Calculated properties

Q: What does DFT-HSE06 give for Ta3NbRe2 (P4/mmm)?
A: The lowest optical phonon at the zone centre (negative if imaginary) is 91.33 cm⁻¹.

Q: What does DFT-HSE06 give for MgHg2ZnSe4 (R3m)?
A: The volume is 27.0 Å³/atom.

Task: estimate the DFT-r2SCAN result for Ga4AlSb5 (Imm2) (strained +6.75% in shear between [001] and [010]).
Answer: lowest optical phonon at the zone centre (negative if imaginary) 49.71 cm⁻¹

Q: What does RPA@r²SCAN give for ZnHOF (R3m) (starting from the monoclinic Cm structure)?
A: The formation energy is -1.81 eV/atom.

Q: What does DFT-HSE06 give for MgZnSe2 (P3m1) (at 3 GPa)?
A: The computed band gap is 2.95 eV.

Q: What does DFT-PBEsol give for Ga2S2Te (I41md)?
A: The mean electronic relative permittivity is 6.819, the long-wavelength refractive index (mean over directions) is 2.611 and the birefringence (extraordinary less ordinary index) is -0.093.

Task: estimate the DFT-PBEsol result for copper zinc silicon sulfide (Cu2ZnSiS4) (Pc) (biaxial ε_∥ = +2.4%, (100) plane).
Answer: volume 18.0 Å³/atom
Experimentally, unstrained Cu2ZnSiS4 (Pmn21) has a volume of 18.26 Å³/atom (296 K, diffraction).

Q: What does DFT (LDA) give for zirconium dialuminide (ZrAl2) (P6/mmm)?
A: The lowest optical phonon at the zone centre (negative if imaginary) is 141.4 cm⁻¹.

Q: What does PET-OMat-S (machine-learned potential) give for Ga4Se3S5 (P1) (biaxial ε_∥ = +2.4%, (001) plane)?
A: The energy relative to the unstrained cell is 3.887 meV/atom and the mean in-plane stress, positive in tension is 0.744 GPa.

Q: What does DFT-r2SCAN give for NaFeS3 (R-3) (biaxial ε_∥ = -1%, (0001) plane)?
A: The strain normal to the (0001) plane is 0.944 %.

Task: estimate the DFT-r2SCAN result for In3BN3P (P3m1).
Answer: formation energy -0.14 eV/atom

Q: What does OFR2 give for Hf3NbCN3 (Pm-3m)?
A: The computed band gap is 0.00 eV.